We ran GGA-PBEsol on thortveitite-type In2Ge2O7 (C2/m, No. 12) (at p = 5 GPa) and found that its volume per atom is 12.6 Å³ per atom. In experiments on In2Ge2O7 (C2/m) at ambient pressure, the volume is 12.73 Å³/atom (300 K, diffraction).
When RbLaNiO3 (Imm2, No. 44) (at p = 2 GPa) is calculated with MACE-MPA-0 (machine-learned potential), the volume per atom is 15.7 Å³ per atom.
We ran GGA-PBEsol on Zn2SSe (P-4m2, No. 115) (ε_biax = +2% in the (001) plane) and found that its volume per atom is 21.1 Å³ per atom.
When GaLuO3 (R3c) is calculated with AM05, the volume per atom is 11.3 Å³ per atom.
We ran r²SCAN on Mg2Cd (Fm-3m, No. 225) and found that its volume per atom is 25.0 Å³ per atom.
We ran r²SCAN on Cu2PdSn (F-43m, No. 216) and found that its volume per atom is 14.9 Å³ per atom.
When TiO2 (P6222, No. 180) is calculated with GGA-PBEsol, the volume per atom is 19.6 Å³ per atom. As measured, TiO2 (P42/mnm) has a volume of 10.41 Å³/atom (diffraction).
When fcc Li (ε_biax = +3% in the (111) plane) is calculated with GGA-PBEsol, the volume per atom is 21.1 Å³ per atom. In the lab, unstrained Li (Fm-3m) shows a volume of 21.35 Å³/atom (diffraction).
When L12 Ni3Pt (Pm-3m) is calculated with LAK (remark: doubtful), the volume per atom is 12.5 Å³ per atom.
When GaAlNP (P3m1, No. 156) is calculated with GGA-PBE, the volume per atom is 16.1 Å³ per atom.
When HfTaMoC3 (P-3m1, No. 164) (at p = 10 GPa) is calculated with MACE-MPA-0 (machine-learned potential), the volume per atom is 11.1 Å³ per atom.
We ran GGA-PBEsol on HfWMo2N4 (P3m1, No. 156) (at p = 7.5 GPa) and found that its volume per atom is 10.0 Å³ per atom.